Computed values

monoclinic InBiBa₂O₆ (C2/m) by r²SCAN -> V/N 15.2 Å^3/atom
trigonal FeYBr (P3̄m1) by r²SCAN+rVV10 -> V/N 23.6 Å^3/atom
hexagonal Be₂Ta₆B₁₀H (P6̄2m), NM calculation by r²SCAN -> V/N 9.0 Å^3/atom
tetragonal Rh₂CaSi₂ (I4/mmm) by r²SCAN -> V/N 16.6 Å^3/atom
trigonal Mo₆Zr₂La (P3̄m1) by PBE -> V/N 19.2 Å^3/atom
Pr4Y5Pt6 (R3) by r²SCAN -> V/N 25.6 Å^3/atom
tetragonal Ga₅CoNb (P4/mmm) by BEEF-vdW -> V/N 15.9 Å^3/atom
BaBe2Si2O7 (Pmn21) by r²SCAN -> V/N 11.2 Å^3/atom [experiment: volume = 11.16 Å³/atom (293 K, diffraction)]
Tb2TiN2S2 (Cmce) by PBEsol -> V/N 15.6 Å^3/atom
rhombohedral AcCsTe₂ (R3̄m) by r²SCAN+rVV10 -> V/N 45.6 Å^3/atom
orthorhombic ZrSc₂ThSb₂ (P222₁) by r²SCAN+rVV10 -> V/N 25.3 Å^3/atom
orthorhombic sodium molybdate (Na₂MoO₄) (Cmcm) by r²SCAN+U -> V/N 14.9 Å^3/atom [experiment: Na2MoO4 (Fd-3m): volume = 13.50 Å³/atom (298 K, diffraction)]
orthorhombic Ni₄CsS₄ (Cmmm) by PBE -> V/N 23.4 Å^3/atom
monoclinic Tb₂Ni₂B₂C₂H (Pm), NM calculation by r²SCAN -> V/N 10.9 Å^3/atom
monoclinic Mg₄NdCa₂Ge₄ (C2/m) by r²SCAN -> V/N 22.5 Å^3/atom
hexagonal AgLaSi (P6₃/mmc) by r²SCAN -> V/N 23.7 Å^3/atom
glaserite-type K3Na(SeO4)2 (P-3m1) by r²SCAN -> V/N 15.8 Å^3/atom [experiment: volume = 16.29 Å³/atom (diffraction)]
tetragonal Bi₂PdLa (P4/nmm) by r²SCAN -> V/N 27.6 Å^3/atom
trigonal magnesium niobate (MgNb₂O₆) (P3̄1m) by r²SCAN -> V/N 11.6 Å^3/atom [experiment: MgNb2O6 (Pbcn): volume = 11.31 Å³/atom (diffraction)]
orthorhombic CmRu₂C₂ (Fddd) by r²SCAN -> V/N 13.7 Å^3/atom
tetragonal LiKS (P4/nmm) by r²SCAN -> V/N 21.5 Å^3/atom
triclinic GaZn₂Se₃Br (P1) by LDA -> V/N 23.2 Å^3/atom
Ni9S10 (P-3m1) by PBE -> V/N 16.7 Å^3/atom
orthorhombic Al₂Rb₂Si₃O₁₀ (Fdd2) by r²SCAN -> V/N 15.4 Å^3/atom